First-principles data

According to DFT-PBEsol, a sheet of ZrSnS4 has a conduction band minimum below the vacuum level of 6.29 eV.
At the DFT-PBEsol level, lithium niobite (LiNbO2) (under biaxial strain of -2% in the (11-20) plane) shows an average electron effective mass of 1.22 m₀.
When ZnTe (F-43m) is measured, the band gap is 2.3 eV (bulk). According to GW (G₀W₀@PBE), ZnTe (P6422) has a computed min. direct gap of 0.964 eV.
As measured, Sr (Fm-3m) has a Poisson's ratio of 0.284, a longitudinal speed of sound of 2.7 km/s and a transverse speed of sound of 1520 m/s. As measured, Sr (fcc, Fm-3m) has a Debye temperature of 148 K. According to rev-vdW-DF2, Sr (C2/m) has an energy relative to fcc of 5.46 meV atom⁻¹, a Poisson's ratio from the Hill-averaged bulk and shear moduli of 0.255, a longitudinal sound speed in the polycrystalline material of 2.800 km/s, a transverse sound velocity vt of the polycrystalline aggregate of 1.607 km/s and a Debye temperature derived from elastic moduli of 139.6 K.
At the DFT-PBEsol level, MnGa4 (Im-3m) shows a total magnetic moment per atom of 0.00 μB/atom.
According to DFT-PBE, the yttrium aluminum indium nitride YAl3InN5 (Imm2) (at the lattice parameters of YSc3InN5) (remark: doubtful) has a hole effective mass mh* harmonically averaged over directions of 0.258 m₀.
As measured, BaSnO3 (cubic perovskite, Pm-3m) has an electron mass of 0.36 m_e (film, 7.6e+20 carriers per cm³, heavily n-type doped, nonparabolic band). According to DFT-PBEsol, cubic BaSnO3 has an average electron effective mass of 0.15 m₀.
According to HSE06@PBE, Hf1 O6 Si2 (C222) has a computed min. direct gap of 6.904 eV.
In the lab, unstrained SiO2 (C2/c) shows a volume of 12.67 Å³/atom (298 K, diffraction). According to DFT-PBEsol, moganite (SiO2) (C2/c) (uniaxially strained by +1% along [001]) has a mean atomic volume of 13.2 Å³ per atom.
According to LAK, an isolated sheet of titanium tin selenide TiSn2Se6 (uniaxial ε = +1.5% along the shortest lattice translation) has an ionization energy of 6.09 eV.
According to DFT-PBEsol, Sr2ZrSnO6 (P4/m) (+1% biaxial strain in the (001) plane) has a mean atomic volume of 13.7 Å³ per atom.
At the DFT-PBEsol level, an isolated sheet of In2 Sc2 Se1 Te5 shows a computed band-gap energy of 0.23 eV.
According to DFT-PBEsol, the nickel oxide NiO (R-3m) (under biaxial strain of +1% in the (11-20) plane) has a total magnetic moment per atom of 0.00 μB/atom.
At the MACE-MPA-0 (machine-learned potential) level, Mn2 O1 Te1 (P3m1) (remark: doubtful: it relaxed to a cell whose proportions differ from the given one's by over 8%) shows a frequency of the lowest Γ-point optical mode (negative values denote imaginary frequencies) of 54.59 1/cm.
At the MACE-MPA-0+D3(BJ) (machine-learned potential) level, Mg2GaAl3O8 (Cm) shows an incompressibility of 177 GPa.
At the PBE+D3(BJ) level, VHfTaS6 (P3m1) (-2% uniaxial strain along [1-100]) shows a mean atomic volume of 18.5 Å³ per atom.